DFT results

Within OFR2, Cu on the Cd site (site 4 of 4) in monoclinic Cd2 Hg1 S3 (#8) (substitution level 1/12) (remark: doubtful) is found to have a total magnetic moment per cell of 0.311 μ_B and a largest local spin magnetic moment μ_spin of 0.114 μ_B. tetragonal Ga4 Pd1 Sc5 (#123) was studied in SG4 (remark: doubtful: it includes the strain energy of another functional's geometry), where its heat of formation equals -0.7 eV/atom. tetragonal Pd2 Ti3 (#123) was studied in MACE-MPA-0 (machine-learned potential), where its heat of formation equals -0.4 eV/atom. orthorhombic Al2 B2 Ga1 P5 (#44) was studied in LAK (remark: doubtful: it includes the strain energy of another functional's geometry), where its heat of formation equals -0.4 eV/atom. Within r²SCAN, Na on the Cu site (site 2 of 2) in famatinite-type Cu₃SbSe₄ (substitution level 1/12) is found to have a N(E) within ~0.4 eV of EF of 0.329 states/eV per atom. Neutral N on the C site in rhombohedral C2 Cu1 N1 Zr4 (#166) (vs. pure elements, 32 atoms/cell) was studied in HSE (remark: doubtful: it includes the strain energy of another functional's geometry), where its defect formation enthalpy ΔHf equals -1.8 eV. A neutral Ta vacancy defect (next to 5 Si, 6 Ta and 4 V) in orthorhombic Si6 Ta5 V5 (#38) (32 atoms per supercell) was studied in r²SCAN, where its average nearest-neighbor outward relaxation at the defect site equals -0.020 Å and its displacement d_max of the most displaced host atom equals 0.227 Å. double perovskite La₂FeCoO₆ (#148) was studied in r²SCAN, where its largest local spin magnetic moment μ_spin equals 3.880 μ_B. Within HSE, Sr substituting for Na in Cs2NaLi3As2 (Pm) (1 in 4) (remark: doubtful: the moment doesn't fit the electron count, so bands are partly filled on this k-mesh) is found to have a calculated largest Eg near the Fermi energy of 0.571 eV, a calculated highest occupied to lowest unoccupied eigenvalue gap of 0.000 eV, a total magnetic moment per cell of 0.750 μ_B and a largest local spin magnetic moment μ_spin of 0.052 μ_B. In experiments on BaZrO3 (Pm-3m), the optical gap is 4.76 eV (assuming an indirect gap, at an unstated temperature, from a Tauc plot of transmission, on a single crystal). K on the Ba site in orthorhombic BaZrO₃ (BZO) (#74) (substitution level 1/8) was studied in LDA, where its calculated largest Eg near the Fermi energy equals 3.170 eV and its calculated highest occupied to lowest unoccupied eigenvalue gap equals 0.000 eV. The (11-20) surface of MgLa2NbO6 (R-3) (11.4 Å film) was studied in SG4, where its calculated Eg equals 0.4 eV. the (110) tetragonal Mg4 Sc1 Zn5 surface (#123) (9.2 Å thick film) was studied in r²SCAN, where its mean nearest-neighbor separation equals 2.806 Å and its minimum atomic pair distance r_min equals 2.795 Å. Cu substituting for Cd in Ag2CdSiSe3Te (Cm) (1 in 4) was studied in r²SCAN, where its ΔE_sub equals 1.3 eV. Within r²SCAN, Nb on the Cr site in tetragonal Al1 Cr1 Mn1 (#107) (substitution level 1/9) is found to have a N(E) within ~0.4 eV of EF of 0.595 states/eV per atom. Within GGA-PBEsol, the (112̄0) hexagonal Ag1 Pd1 surface (#187) (7.0 Å thick film) is found to have a surface energy per unit area of 1.6 J/m². Within HLE17, the (100) orthorhombic Al3 As3 Ga2 Sb2 surface (#44) (8.3 Å thick film) is found to have an electron affinity χ of 4.8 eV. orthorhombic Mg1 O2 Zn1 (#59) was studied in PET-OMAD-S+D3(BJ) (machine-learned potential), where its incompressibility equals 191 GPa. Cu on the Zn site (6-fold site) in hexagonal Sr1 Zn5 (#191) (substitution level 1/30) was studied in HSEsol, where its N(E) within ~0.4 eV of EF equals 0.337 states/eV per atom. Zn on the Ag site (site 3 of 4) in triclinic Ag2 S1 Te1 (#1) (substitution level 1/16) was studied in r²SCAN, where its calculated highest occupied to lowest unoccupied eigenvalue gap equals 0.000 eV. Within r²SCAN, monoclinic S2 Sb1 Sn1 Y4 (#10) is found to have a θD from the mean sound velocity of 319.3 K. tetragonal Ru1 Zn1 Zr2 (#123) was studied in r2SCAN+D3(BJ)-ATM, where its heat of formation equals -0.5 eV/atom. Within DD-r2SCANH, InGa6As7 (I-4m2) is found to have a calculated largest Eg near the Fermi energy of 1.124 eV and a calculated highest occupied to lowest unoccupied eigenvalue gap of 1.124 eV. Within r²SCAN, orthorhombic Au6 Cu7 Mg1 (#38) is found to have a heat of formation of -0.1 eV/atom. A neutral Zr vacancy defect in trigonal Pt1 S3 Te1 Zr1 (#156) (24 atoms per supercell) was studied in r2SCAN+rVV10, where its average nearest-neighbor outward relaxation at the defect site equals 0.083 Å and its displacement d_max of the most displaced host atom equals 0.632 Å.